Computed values

Zn3Ni4Si (Im-3m, No. 229) by r²SCAN -> mean atomic volume 11.3 Å³ per atom
La2GeBr2 (R-3m) by vdW-DF-cx -> mean atomic volume 33.0 Å³ per atom
emplectite CuBiS2 by r2SCAN+D3 -> mean atomic volume 21.5 Å³ per atom [experiment: volume = 21.85 Å³/atom (diffraction)]
Pb9Cs4 (I4mm, No. 107) by PBE -> mean atomic volume 49.7 Å³ per atom
NbOsB (Pnma) by PBE -> mean atomic volume 12.6 Å³ per atom
In2MgS4 (P3m1, No. 156) by r2SCAN+rVV10 -> mean atomic volume 23.8 Å³ per atom [experiment: In2MgS4 (Fd-3m): volume = 21.80 Å³/atom (diffraction)]
AlMnTh (Imma, No. 74) by r²SCAN -> mean atomic volume 20.9 Å³ per atom
Y4LaN5 (C2/m, No. 12) by r²SCAN -> mean atomic volume 15.4 Å³ per atom
SrMgS2O8 (C2/m, No. 12) by PBE -> mean atomic volume 13.7 Å³ per atom
TlLiPo (P63mc, No. 186) by r2SCAN+rVV10 -> mean atomic volume 29.2 Å³ per atom
Li2SiAs2 (Fdd2, No. 43) by r²SCAN -> mean atomic volume 19.5 Å³ per atom
ZnHfF6 (R-3) by r²SCAN -> mean atomic volume 14.5 Å³ per atom
Al2KH7 (P-1, No. 2) by r²SCAN -> mean atomic volume 11.2 Å³ per atom
Fe3Ti3SiAs2 (P-62m, No. 189) by r²SCAN -> mean atomic volume 13.7 Å³ per atom
FeP2O4F4 (C2, No. 5) by r2SCAN+U -> mean atomic volume 15.3 Å³ per atom
ErGa2 (P6/mmm) by PBE -> mean atomic volume 20.6 Å³ per atom [experiment: volume = 20.26 Å³/atom (diffraction)]
Pb4CaSe5 (I4/m, No. 87) by r2SCAN+rVV10 -> mean atomic volume 28.5 Å³ per atom
CsCH3 (P63mc, No. 186) by r²SCAN -> mean atomic volume 17.1 Å³ per atom
TlNaSe2 (R-3m, No. 166) by HSEsol -> mean atomic volume 24.5 Å³ per atom
β-ZrBaF6 by r²SCAN -> mean atomic volume 15.0 Å³ per atom [experiment: volume = 15.02 Å³/atom (293 K, diffraction)]
YF3 (P63/mmc) by HSE06 -> mean atomic volume 11.6 Å³ per atom [experiment: YF3 (Pnma): volume = 11.95 Å³/atom (diffraction)]
BiIBr3 (F222) by r²SCAN -> mean atomic volume 45.2 Å³ per atom
Be3Ta (R-3m, No. 166) by r²SCAN -> mean atomic volume 10.4 Å³ per atom
V2MnO5 (Cc, No. 9) by PBE+U -> mean atomic volume 10.9 Å³ per atom
AlLuCl6 (R3, No. 146) by r2SCAN+rVV10 -> mean atomic volume 25.0 Å³ per atom
BaOCNI (Pnma, No. 62) by r²SCAN -> mean atomic volume 23.9 Å³ per atom [experiment: volume = 23.53 Å³/atom (298 K, diffraction)]
ClF5 (P4/n, No. 85) by r²SCAN -> mean atomic volume 14.9 Å³ per atom
tetragonal V2MnO4 (I41/amd, No. 141) by r²SCAN -> mean atomic volume 10.9 Å³ per atom [experiment: V2MnO4 (Fd-3m): volume = 11.04 Å³/atom (diffraction)]
Y2CoCrO6 (P21/c) by r²SCAN -> mean atomic volume 10.6 Å³ per atom
Mn3Sc2Ge (Ama2, No. 40) by r²SCAN -> mean atomic volume 16.8 Å³ per atom
(C2H6SBr)2(TeBr6) (P21/c) by r2SCAN+D4 -> mean atomic volume 19.2 Å³ per atom
Li2SrGeO4 (Pmn21) by HSE06 -> mean atomic volume 12.2 Å³ per atom